At the DFT-PBEsol level, pyrochlore In2Ir2O7 shows a compression modulus of 204 GPa. According to PET-OMat-S (machine-learned potential), Ca4Mg (space group I4/m) has a C11 of 22.25 GPa, a C12 of 16.09 GPa, a C13 of 14.81 GPa, a C33 of 25.06 GPa and a C44 of 17.09 GPa. According to DFT-HSE06, the Y2Fe3Si(10-10) surface (space group P6_3/mmc) (slab thickness = 4.4 Å) (remark: doubtful: the result may have an error that comes from the set-up or the analysis) has a max. atomic spin moment m_s of 2.782 μB. At the DFT-HSE06 level, Zr5Ti3N8 (space group P4/mmm) (remark: doubtful: it includes the strain energy of another functional's geometry) shows a heat of formation of -1.8 eV atom⁻¹. According to DFT-PBEsol, Cs2Cd2Br5Cl (space group I4/mmm) has an arithmetic mean of the Voigt and Reuss shear moduli of 14.13 GPa, an isotropic Young's modulus in the Voigt–Reuss–Hill (VRH) scheme of 36.76 GPa, a highest zone-center phonon frequency of the computed cell of 218.2 cm^-1, an enthalpy of mixing ΔH_mix from the Pm-3m end members CsCdCl3 and CsCdBr3 of 2.944 meV/atom, a Poisson's ratio from the Hill-averaged bulk and shear moduli of 0.301 and a longitudinal acoustic velocity (polycrystalline average) of 3.217 km/s. At the DFT-PBEsol level, the (11-20) surface of LaCo2 (space group P6/mmm) (7.8 Å film) shows an average DOS within approximately ±0.2 eV of the Fermi level of 1.237 states/eV per atom, a near-E_F spin polarization of -45.43 % and a max. atomic spin moment m_s of 1.167 μB. According to AM05, BaZn (space group P6_3/mmc) has a calculated band gap of 0.0 eV. At the r²SCAN+rVV10 level, CaLa2CoBi (space group P4/mmm) shows an average DOS within approximately ±0.4 eV of the Fermi level of 0.535 states/eV per atom. Measurements on YbBr2 (Pbcn) find a = 6.677, b = 8.167, c = 7.319 Å (single crystal, 293 K, single-crystal X-ray diffraction, on the paper's own axes). At the DFT-HSE06 level, YbBr2 (space group Pbcn) shows a unit-cell parameter a of 6.734 Å, a b of 8.244 Å, a lattice parameter c of 7.408 Å, a density ρ of 5.375 g/cm³, a mean nearest-neighbor separation of 2.935 Å and a minimum nearest-neighbour distance of 2.935 Å. According to HSE12, a barium atom occupying a potassium lattice site (BaK) (18-fold site) in K2PdO2 (space group Cmc2_1) (1 in every 12 substituted) has a calculated largest E_g near the Fermi energy of 1.794 eV, a calculated HOMO-LUMO gap of 1.179 eV, a total spin moment m_s of the cell of 1 μB and a max. atomic spin moment m_s of 0.416 μB. At the MGGAC level, the Nb2VAu(110) surface (space group P4/mmm) (slab thickness = 9.1 Å) shows a WF of 4.4 eV. According to DFT-PBEsol, an ultrathin sheet of Ge2SSe has an E_vac − E_CBM of 3.4 eV. According to SOGGA11, a bromine atom occupying a selenium lattice site (BrSe) (4-fold site) in BaScCuSe3 (space group Cmcm) (1 in every 18 substituted) has a calculated largest E_g near the Fermi energy of 0.757 eV and a calculated HOMO-LUMO gap of 0.000 eV. According to DFT-HSE06, Y2Ru3Ge5 (space group C2/c) has a calculated HOMO-LUMO gap of 0.000 eV. According to HISS, Ba7Tl12Zn2S14 (space group P1) (intermediate defect pair) has a calculated largest E_g near the Fermi energy of 1.639 eV and a calculated HOMO-LUMO gap of 1.639 eV. According to vdW-DF-cx, Hf2CoAl8 (space group P4/mmm) has an average DOS within approximately ±0.4 eV of the Fermi level of 0.380 states/eV per atom.